| crystal | symmetry | functional | result | experiment |
|---|---|---|---|---|
| δ-NaAsSe2 | - | MS2 | a-axis lattice constant 5.813 Å; lattice constant b 24.371 Å; unit cell dimension c 11.954 Å | a = 5.83, b = 24.27, c = 11.82 Å (diffraction, on the paper's own axes) |
| alpha-zirconium | - | BEEF-vdW | a-axis lattice constant 3.237 Å; unit cell dimension c 5.176 Å | a = 3.231, c = 5.148 Å |
| orthorhombic LuFeO3 | - | BLYP | a-axis lattice constant 5.639 Å; lattice constant b 7.753 Å; unit cell dimension c 5.269 Å | a = 5.547, b = 7.565, c = 5.213 Å (diffraction, on the paper's own axes) |
| Cu1 Mg2 | Fddd, orthorhombic | LDA | a-axis lattice constant 5.141 Å; lattice constant b 8.797 Å; unit cell dimension c 17.876 Å | a = 5.284, b = 9.07, c = 18.25 Å (diffraction, on the paper's own axes) |
| In1 Na1 Se2 | R-3m, rhombohedral | r²SCAN+rVV10 | a-axis lattice constant 3.978 Å; unit cell dimension c 20.718 Å | a = 3.972, c = 20.89 Å (powder, X-ray diffraction) |
| α-gadolinium dicarbide | - | HSE06 | a-axis lattice constant 3.728 Å; unit cell dimension c 6.250 Å | a = 3.718, c = 6.275 Å (α, tetragonal CaC2 type) |
| BeSO4 | I-4 | revTPSS | a-axis lattice constant 4.586 Å; unit cell dimension c 6.950 Å | a = 4.49, c = 6.9 Å (diffraction) |
| Cl5 Hg7 In1 S6 | P-1, triclinic | optB88-vdW | a-axis lattice constant 7.523 Å; lattice constant b 10.530 Å; unit cell dimension c 13.915 Å; unit-cell parameter α 109.09 degrees; angle β between lattice vectors a and c 105.38 degrees; unit cell angle ∠(a, b) 93.31 degrees | - |
| Magnéli phase tetratitanium heptoxide | - | HSEsol | a-axis lattice constant 5.553 Å; lattice constant b 6.901 Å; unit cell dimension c 7.044 Å; unit-cell parameter α 64.28 degrees; angle β between lattice vectors a and c 71.09 degrees; unit cell angle ∠(a, b) 75.11 degrees | a = 5.593 Å (X-ray diffraction, on the paper's own axes) |
| OsO4 (osmium tetroxide) | C2/c, monoclinic | PBE0 | a-axis lattice constant 9.984 Å; lattice constant b 4.951 Å; unit cell dimension c 9.254 Å; angle β between lattice vectors a and c 116.35 degrees | - |
| demicheleite-(I) (bismuth sulfoiodide) | Pnma, orthorhombic | vdW-DF3-opt2 | a-axis lattice constant 8.500 Å; lattice constant b 4.169 Å; unit cell dimension c 10.303 Å | a = 8.46, b = 4.14, c = 10.15 Å (diffraction, on the paper's own axes) |
| CaC2-type lutetium dicarbide | - | optB88-vdW | a-axis lattice constant 3.565 Å; unit cell dimension c 6.041 Å | a = 3.563, c = 5.964 Å (diffraction) |